## Nb₃TaO₆ (R3̄)
r²SCAN results
formation energy from the elements: -2.64 eV per atom

## ScMn₃N₃ (Cmcm)
r²SCAN results
cell volume per atom: 11.4 Å3/atom

## Bi₂MgSrCs₂ (Pccm)
PBE results
ρ_calc: 4.85 g cm⁻³
E_compound − E_competing phases: 16 meV atom⁻¹
cohesive energy (E_coh): 2.19 eV per atom

## TaTlS₃ (Pnma)
r²SCAN results
ρ_calc: 6.73 g cm⁻³
E_compound − E_competing phases: -32 meV atom⁻¹
cohesive energy (E_coh): 4.74 eV per atom

## TlSbP₂Se₆ (P3̄1c)
r²SCAN+rVV10 results
first-step O₂ uptake by mass: 10.8 %

## VTaTiO₆ (P4₂nm)
PBE results
formation energy from the elements: -2.73 eV per atom

## PdThAsN (P4/nmm)
r²SCAN results
ρ_calc: 9.65 g cm⁻³
E_compound − E_competing phases: -80 meV atom⁻¹
cohesive energy (E_coh): 5.74 eV per atom
electronic density of states at the Fermi level N(E_F): 0.39 per eV per atom

## Cu₂O₃H₃Cl (C2/m)
r²SCAN results
cell volume per atom: 10.5 Å3/atom
measured: Cu2O3H3Cl (P21/c): volume 10.45 Å³/atom (diffraction)